SiSn [I-4m2] by GFN1-xTB (tight binding) => volume 18.9 Å³ per atom
CoCu2Sn [P-6m2] by r²SCAN (remark: not the ground state; doubtful: the run may have ended in a false, metastable or unconverged electronic or spin state) => density of states within about 0.2 eV of the Fermi level 0.725 states/eV per atom, mean Fermi velocity 4.574 10⁵ m/s, spin polarisation near the Fermi level -43.59 %, largest spin moment on one atom 2.083 μB
AgIn [R-3m], (0001) in-plane biaxial strain of +2% by PBEsol => density of states within about 0.2 eV of the Fermi level 0.362 states/eV per atom, mean in-plane stress, positive in tension 1.895 GPa
CaLaPd4Ge4 [C2/m], uniaxial [010] strain of +3%, laterally clamped by PBEsol => mean distance to the nearest neighbour 2.631 Å, shortest distance from Ge to its first shell of neighbours 2.458 Å, longest distance from Ge to its first shell of neighbours 2.565 Å
In2GaAlS5O [Cm], -3.6% [010] uniaxial strain by PBEsol+D3(BJ) => calculated band gap 0.36 eV
In3GaTe4 [P3m1] by PET-OMat-S+D3(BJ) (machine-learned potential) => formation energy -0.28 eV per atom
Ga3AlO6 [R3], +2% biaxial strain in the (0001) plane by LDA => hole mass (harmonic mean over directions) 1.631 m_e, energy relative to the unstrained cell 11.83 meV/atom, mean in-plane stress, positive in tension 9.904 GPa
Cs6TiCrO7 [Pc] by PBE+U => lattice constant a 7.313 Å, lattice constant b 10.01 Å, lattice constant c 12.38 Å, β of the conventional cell 124.7 °
TiNbN2 [P2/m] by PET-OMat-S (machine-learned potential) => lowest optical phonon at the zone centre (negative if imaginary) -85.00 cm⁻¹
Li2PtH4 [I4/mmm] by PBE => hole mass (harmonic mean over directions) 1.255 m_e, shear modulus (Hill average) 16.06 GPa, Young's modulus (Hill average) 40.94 GPa, elastic constant C11 80.08 GPa, elastic constant C12 6.84 GPa
NaAgSe [P4/nmm], (001) in-plane biaxial strain of +1.5%, no out-of-plane cell relaxation by PBE (remark: doubtful: the pseudopotential, basis or grid may have caused an error) => lowest optical phonon at the zone centre (negative if imaginary) 53.04 cm⁻¹
Ca2TiSnO6 [P4/mmm] by PBEsol => bulk modulus 175 GPa
MgCdZn3O5 [R3m] by LDA => hole mass (harmonic mean over directions) 0.463 m_e
NbNiAl2 [I-4m2], strained +1.5% in shear between [110] and [001] by r²SCAN => calculated band gap 0.00 eV
half-Heusler MnPdSb [F-43m] by WC+SOC => magnetic moment 1.35 μB per atom; vs measured: net moment 1.32 μB/atom
MgZnO2 [P3m1], under 8 GPa by PBE+D3(BJ) => calculated smallest direct gap 1.933 eV; vs measured: MgZnO2 (alloy, P63mc): band gap 4.5 eV (film)
Na2OsBr6 [Fm-3m] by MACE-MPA-0 (machine-learned potential) => lowest optical phonon at the zone centre (negative if imaginary) -72.90 cm⁻¹
SnSi3 [P-4m2], constrained to the GeSi3 lattice by r²SCAN => elastic constant C33 175.3 GPa, elastic constant C44 59.93 GPa
Fe2SSe [P-6m2], at 4 GPa by WC => density of states within about 0.2 eV of the Fermi level 0.937 states/eV per atom, mean Fermi velocity 2.714 10⁵ m/s
TaNbN2 [P-3m1] by PET-OMat-S (machine-learned potential) => bulk modulus 314 GPa
double perovskite cesium silver antimony chloride [Fm-3m] by PBEsol => mean electronic relative permittivity 4.465, long-wavelength refractive index (mean over directions) 2.113, birefringence (extraordinary less ordinary index) 0.000
CuAu-ordered InGaP2 [P-4m2], (001) in-plane biaxial strain of +2% by PET-OMat-S (machine-learned potential) => volume 24.0 Å³ per atom
SnCdSeTe [R3m] by PBEsol => mean Fermi velocity 4.640 10⁵ m/s
KYPt2As2 [Pmm2], constrained to the KYPt2Sb2 lattice by PBE => density of states within about 0.2 eV of the Fermi level 0.514 states/eV per atom